First-principles data

BaHF in F-43m
functional: DFT-LDA
calculated energy band gap: 3.40 eV

Fe2TiO5 in Cmc21, -3% uniaxial strain along [100]
functional: revPBE
largest on-site spin moment: 3.962 μ_B

trigonal PbMg$_2$N$_2$ in P-3m1
functional: r²SCAN
volume per atom: 14.5 Å3/atom

hexagonal GeC in P-6m2
functional: GFN1-xTB (tight binding)
volume per atom: 11.3 Å3/atom

Zn4SeS3 in P-43m, at 15 GPa
functional: Stillinger-Weber (force field)
volume per atom: 18.3 Å3/atom

tetragonal V$_3$B$_2$ in P4/mbm
functional: r²SCAN
calculated energy band gap: 0.00 eV
expt.: band gap 0 eV (metallic, no gap)

Bi$_2$SeTe$_2$, 2D sheet
functional: GGA-PBEsol
electron affinity: 4.59 eV

orthorhombic Na$_2$LiVO$_3$ in Pnnm
functional: PBE+U
unit-cell edge length a: 9.176 Å
unit cell dimension b: 9.220 Å
unit cell dimension c: 4.479 Å

monoclinic Ti$_2$NbVO$_8$ in Cm, +1% (001) biaxial strain
functional: PET-OMat-S+D3(BJ) (machine-learned potential)
strain energy E$_s$: 2.541 meV atom⁻¹
average in-plane stress (tensile positive): 3.170 GPa

monoclinic Mg$_5$ZnO$_6$ in C2/m, -3% (001) biaxial strain
functional: rigid-ion Morse (force field)
volume per atom: 9.1 Å3/atom

trigonal Sr$_3$Zr$_2$HfO$_9$ in P-3m1
functional: revTPSS
calculated energy band gap: 3.50 eV

NaGa4 in I4/mmm
functional: r²SCAN
volume per atom: 19.5 Å3/atom
expt.: volume 19.96 Å³/atom (diffraction)

SnMgO2, sheet, +3% uniaxial strain along a shortest lattice vector, other dimensions held
functional: r²SCAN
strain energy E$_s$: 6.060 meV atom⁻¹
uniaxial membrane stress (negative in compression): 1.819 N/m

argutite (GeO$_2$)
functional: PBE+D3
incompressibility: 186 GPa
expt.: bulk modulus 257.6 GPa (rutile, ultrasonics)

Pb2SSe in R-3m, -1.5% uniaxial strain along [1-100], other dimensions held
functional: GGA-PBE
calculated energy band gap: 0.32 eV
expt.: unstrained PbS0.5Se0.5 (alloy, Fm-3m): band gap 0.33 eV (300 K)

rhombohedral LaLuScAlO$_6$ in R3
functional: WC
remark: doubtful
hole eff. mass (directional harmonic avg.): 1.351 m₀

orthorhombic PbSi$_2$Ge$_3$ in C222$_1$
functional: MACE-MPA-0 (machine-learned potential)
incompressibility: 53 GPa

Ba2InSbO6 in P4/mmm
functional: PBE+D3(BJ)
Voigt–Reuss–Hill shear modulus: 77.11 GPa
Hill-averaged Young's modulus: 190.3 GPa
single-crystal elastic constant C11: 248.2 GPa
single-crystal elastic constant C12: 66.62 GPa
single-crystal elastic constant C13: 58.39 GPa
single-crystal elastic constant C33: 212.2 GPa

Au3Cu3Sn2 in Amm2
functional: GGA-PBEsol
volume per atom: 16.5 Å3/atom

rhombohedral MgZnO$_2$ in R-3m, [0001] axis strained uniaxially by -1.5%
functional: r²SCAN
softest optical mode frequency at q = 0 (negative if unstable): 174.7 cm-1
direction-averaged optical dielectric constant: 3.699

Ta2Te3Se in P3m1
functional: PBE+D3(BJ)
density of states at the Fermi energy: 0.845 states/eV per atom

tetragonal Cu$_2$InGaSe$_4$ in I-4, (110)-plane biaxial strain: +1.5%, cell clamped out of plane
functional: GGA-PBE
mean nearest-neighbour (NN) spacing: 2.495 Å
min. Se–1NN distance: 2.463 Å
maximum first-shell bond length around selenium: 2.668 Å

HfTi3Si2Ge2 in Pm, -3.6% uniaxial strain along [100]
functional: DFT-LDA
near-Fermi-level density of states (DOS, window half-width ≈ 0.2 eV): 0.297 states/eV per atom

tetragonal Zn$_2$SSe in P-4m2, +0.8% (110) biaxial strain
functional: Stillinger-Weber (force field)
strain energy E$_s$: 1.042 meV atom⁻¹
average in-plane stress (tensile positive): 0.966 GPa